At the vdW-DF-cx level, PbZnSSe (R3m) shows a calculated band gap of 0.00 eV. At the PET-OMAD-S (machine-learned potential) level, LiH (Fm-3m) shows a volume per atom of 7.8 Å3/atom. Experimentally, LiH (Fm-3m) has a volume of 8.16 Å³/atom (diffraction). According to GGA-PBEsol, CsCdSb (P4/nmm) has a volume per atom of 35.4 Å3/atom. According to GGA-PBEsol, TiO<sub>2</sub> (titania) (P4<sub>2</sub>/nmc) (lattice fixed to that of HfO<sub>2</sub>) has a calculated min. direct gap of 2.064 eV. Measurements on unstrained TiO2 (anatase, I41/amd) find a smallest direct gap of 3.5 eV. At the HSE06 level, AlBN<sub>2</sub> (P-6m2) shows a calculated band gap of 3.65 eV. According to GGA-PBE, NbMn (R-3m) has a unit cell dimension a of 2.987 Å, a lattice constant c of 11.58 Å, a calculated density of 8.231 g cm⁻³, an average nearest-neighbor distance ⟨d<sub>NN</sub>⟩ of 2.588 Å, a shortest Mn–X distance (X in the first shell) of 2.588 Å and a maximum first-shell Mn–neighbour separation r<sub>max</sub> of 2.588 Å. At the WC level, a sheet of TiTe2 shows an electron work function of 4.78 eV. According to GGA-PBEsol, In<sub>4</sub>GaScN<sub>6</sub> (Cm) (lattice fixed to that of In<sub>4</sub>GaAlN<sub>6</sub>) has an orientationally averaged effective hole mass (harmonic average) of 0.445 mₑ. At the GGA-PBE level, Pb2TiZrO6 (P4/mmm) (remark: doubtful) shows an orientationally averaged effective hole mass (harmonic average) of 0.465 mₑ. According to GGA-PBE, Ruddlesden–Popper Sr3Ti2O7 (I4/mmm) has an electron effective mass m* of 0.62 mₑ. According to PET-OMat-S (machine-learned potential), Zr4NbN5 (Immm) (remark: without LO-TO splitting) has a maximum zone-center phonon frequency (no LO-TO splitting) of 505 cm⁻¹. At the GGA-PBEsol level, SiSe<sub>2</sub> (silicon diselenide) (C2) shows a calculated density of 3.353 g cm⁻³, an average nearest-neighbor distance ⟨d<sub>NN</sub>⟩ of 2.293 Å, a unit cell dimension a of 8.706 Å, a b-axis lattice constant of 10.08 Å, a lattice constant c of 8.538 Å and a conventional unit cell angle β of 100.3 deg. In the lab, SiSe2 (Ibam) shows a density of 3.65 g/cm³. At the GGA-PBE level, IrSi (iridium monosilicide) (P2<sub>1</sub>3) (lattice fixed to that of NiSi) (remark: doubtful) shows a DOS near E<sub>F</sub> (about ±0.2 eV) of 0.064 states/eV per atom. According to MACE-MPA-0 (machine-learned potential), PbTiO2S (P4/mmm) has a formation energy of -1.82 eV/atom. According to WC, Cs<sub>4</sub>PdNiAs<sub>4</sub> (C2/m) has a formation energy of -0.56 eV/atom. At the r²SCAN level, a sheet of TaSnSe4 shows a DOS near E<sub>F</sub> (about ±0.2 eV) of 0.247 states/eV per atom.